DFT results

## orthorhombic K₂MnS₂ (Ibam, No. 72)
r²SCAN+rVV10 results
remark: not the ground state
largest on-site spin moment: 4.341 μ_B
observed: ordered moment 2.279 μB (orthorhombic K2MnS2 type, single crystal, for Mn, 4 K, single-crystal neutron diffraction)

## rhombohedral CdNiO₂ (R3̄m, No. 166)
DFT-LDA results
largest on-site spin moment: 1.421 μ_B

## rhombohedral Y₂CdP₂Br₂ (R3m, No. 160), Br-site Se (3-fold site), 12.5% Se substitution
r²SCAN results
largest on-site spin moment: 0.088 μ_B

## CaPbMo2O8 (I-4), neutral H interstitial, 24-atom cell
r²SCAN results
remark: doubtful
largest on-site spin moment: 0.414 μ_B

## 2H-BaMnO3 (P63/mmc)
GGA-PBEsol results
remark: not the ground state
largest on-site spin moment: 2.686 μ_B
observed: ordered moment 1.31 μB (for Mn, 1.7 K, neutron powder diffraction)

## trirutile Ta₂VO₆
GGA-PBE results
largest on-site spin moment: 2.297 μ_B

## orthorhombic GaAl₅AsP₅ (Pmm2, No. 25), neutral P on the Al site (next to 1 As and 3 P), calculated in a cell of 24 atoms
GGA-PBE results
largest on-site spin moment: 0.010 μ_B

## tetragonal ordered ZnS₀.₅Se₀.₅ (P4̄m2, No. 115), neutral Zn on the S site, calculated in a cell of 32 atoms
GGA-PBEsol results
largest on-site spin moment: 0.252 μ_B

## TaNbO5 (Pm), Ru substituting for Ta, under +2.4% of biaxial strain in the (001) plane (on the ordered crystal's own axes), 1 in 4
r²SCAN results
largest on-site spin moment: 1.455 μ_B

## trigonal Hf₂ZrTiCl₁₂ (P3̄1m, No. 162)
HSE results
remark: doubtful: the k-mesh, or the interpolation on it, may be too coarse
largest on-site spin moment: 0.815 μ_B

## rutile CrO₂(001) (P4₂/mnm, No. 136), slab thickness = 7.2 Å
r²SCAN results
largest on-site spin moment: 2.773 μ_B

## monoclinic AgCrSTe (Cm, No. 8)
DFT-LDA results
largest on-site spin moment: 2.580 μ_B